First-principles data

LuNbO4 (P-4m2) (at 10 GPa) was studied in DFT (PBE), where its average volume per atom equals 11 A^3/atom.
Within r2SCAN meta-GGA, PtAu (R-3m, No. 166) is found to have an average volume per atom of 16 A^3/atom.
MgCdHgSe3 (P3m1, No. 156) (-1.6% isotropic strain within the (11-20) plane) was studied in MACE-MPA-0 (machine-learned potential), where its average volume per atom equals 29 A^3/atom.
Within PET-OMAD-S (machine-learned potential), YSc2In3N6 (C2/m, No. 12) is found to have an average volume per atom of 12 A^3/atom.
SnSi2Ge3 (P3m1, No. 156) (uniaxially strained by +0.5% along [0001]) was studied in SevenNet-l3i5 (machine-learned potential), where its average volume per atom equals 24 A^3/atom.
Within PET-MAD-S 1.6 (machine-learned potential), Ba2SbNbTe6 (P-3m1, No. 164) is found to have an average volume per atom of 36 A^3/atom.
RbLaNiO3 (Imm2) (at 2 GPa) was studied in MACE-MPA-0 (machine-learned potential), where its average volume per atom equals 16 A^3/atom.
Within SevenNet-l3i5 (machine-learned potential), Mg2AgSn2 (I4_1/amd, No. 141) (+1.5% isotropic strain within the (100) plane) is found to have an average volume per atom of 24 A^3/atom.
Within DFT (PBE), Pb2SnSe2Te (Immm, No. 71) is found to have an average volume per atom of 31 A^3/atom.
Within MACE-MPA-0 (machine-learned potential), CdSiO3 (C2/m, No. 12) (-3% isotropic strain within the (100) plane) is found to have an average volume per atom of 12 A^3/atom. When unstrained CdSiO3 (P21/c) is measured, the volume is 12.62 Å³/atom (293 K, diffraction).
B2 WMo (Pm-3m) (started as CsCl type) was studied in PET-OMat-S (machine-learned potential), where its average volume per atom equals 16 A^3/atom.
diamond (C) was studied in PBE+D3, where its average volume per atom equals 6 A^3/atom. Measurements on C (Fd-3m) find a volume of 5.67 Å³/atom (diffraction).